Computed values

compound & symmetry & case & lab value & method & remark & highest zone-center phonon [cm⁻¹] \\
\hline
PbF2 (lead fluoride) & P4_12_12, No. 92 & keeping the SnF2 lattice & unstrained PbF2 (Fm-3m): highest zone-centre phonon = 257 cm⁻¹ (300 K, Raman scattering) & PBEsol & without LO-TO splitting & 364 \\
Ag-Co-Sn compound AgCo2Sn & Pmm2, No. 25 & - & - & MACE-MPA-0 (machine-learned potential) & without LO-TO splitting & 215 \\
ZnB2CGe & Pmn2_1, No. 31 & - & - & PET-OMat-S (machine-learned potential) & without LO-TO splitting & 1188 \\
Zn4S3Se & P3m1, No. 156 & - & - & RPBE & without LO-TO splitting & 310 \\
SiGeC4P8 & P-43m, No. 215 & - & - & PET-OMAD-S (machine-learned potential) & without LO-TO splitting & 1369 \\
Al2SeS & P63mc & - & - & PBE+D3(BJ) & without LO-TO splitting & 479 \\
BaSr2Ru3O9 (barium strontium ruthenium oxide) & P4/mmm, No. 123 & - & - & MACE-MPA-0 (machine-learned potential) & without LO-TO splitting & 610 \\
Y-Li-Ag-Mg compound Y3LiAg2Mg3 & Amm2, No. 38 & - & - & PET-OMAD-S (machine-learned potential) & without LO-TO splitting & 322 \\
ScAl2N3 (scandium aluminum nitride) & P3m1, No. 156 & (0001)-plane biaxial strain: +1% & - & PBEsol & without LO-TO splitting & 755 \\
Sc2InGaO6 (scandium indium gallium oxide) & P-6m2, No. 187 & - & - & MACE-MPA-0+D3(BJ) (machine-learned potential) & without LO-TO splitting & 690 \\
RbCl (rubidium chloride) & Fm-3m, No. 225 & keeping the KCl lattice & RbCl (Fm-3m): highest zone-centre phonon = 118 cm⁻¹ (film, far-infrared transmission) & PBEsol & without LO-TO splitting & 156 \\
Hf-Ag compound Hf2Ag & I4/mmm, No. 139 & (001)-plane biaxial strain: +1.5% & - & AM05 & without LO-TO splitting & 163 \\